Simulation summary

Compound; Space group; Functional; Remark; Result; measured
Al₃Sr₃N₅; #2; an estimate of Ce³⁺'s light (r2SCAN+U ΔSCF and a learned potential's force constants, scaled to measurement); -; estimated Ce³⁺ 5d→4f emission energy 1.89 eV; -
SnTiS₃(103) slab; #62; r2SCAN+rVV10; -; surface formation energy 0.3 J m-2; -
magnesium ditantalate; #136; hybrid DFT (HSE06); -; "theoretical direct gap Eg^dir 4.48 eV; theoretical SOC-corrected band gap 4.44 eV"; band gap = 4.28 eV (absorption edge in optical transmission), optical gap = 4.28 eV (at an unstated temperature, from the absorption edge in transmission, on a single crystal)
K₃LaP₂O₈(100) slab; #11; DD-RSH-CAM, as a correction to r2SCAN+rVV10; about 1.4 eV more on a face of like energy; "IP (DD-RSH-CAM) 6.91 eV; electron affinity χ calculated with DD-RSH-CAM -2.34 eV"; -
BiNiO₅As; #2; r2SCAN+U; -; net magnetic moment μ 0.0 μ_B/atom; -
AlPt₄Y₂Si₃(112) slab; #115; RPBE; -; hydrogen adsorption energy calculated with the RPBE functional -0.31 eV; -
Al₂CoMn(102) slab; #123; PET-MAD, on structures that it relaxed and DFT didn't; on (102), C next to Al and Mn, H to Mn; CH₄ dissociation final-state energy EFS (adjacent fragments, ML potential energies and geometries) -0.73 eV; -
TlTaTi₂; #123; DFT (r2SCAN); -; atomic volume 19 Å3/atom; -
Zr₄ScN(100) slab; #15; RPBE; -; hydrogen adsorption energy calculated with the RPBE functional -1.072 eV; -
Ru₂ThGe₂; #139; DFT (r2SCAN); -; net magnetic moment μ 0.0 μ_B/atom; -
Ga₄SrO₇; #15; evGW0; -; theoretical bandgap energy 5.5 eV; -
insoluble anhydrite (calcium sulphate); -; r2SCAN0; -; formation energy per atom -2.4 eV per atom; formation enthalpy = -1434.1 kJ/mol (orthorhombic, 298 K)
Bi₂Hf; #58; r2SCAN+rVV10; -; incompressibility 80 GPa; -
Pd₁₃B₂(103) slab; #2; RPBE; on (103), nearest to B, at a higher saddle than the lowest, with the bond at 1.39 Å; O₂ dissociation TS energy (RPBE) -0.01 eV; -
V₄Nb₄MnBa₇O₂₄; #5; hybrid DFT (HSE06); -; "max. atomic moment 4.22 Bohr magnetons; magnetic polarization J 0.00 T; E(lowest non-FM order) − E(FM) -18 meV per magnetic atom"; -
Al₂SeO₆; #58; DFT (r2SCAN); -; formation energy per atom -2.1 eV per atom; -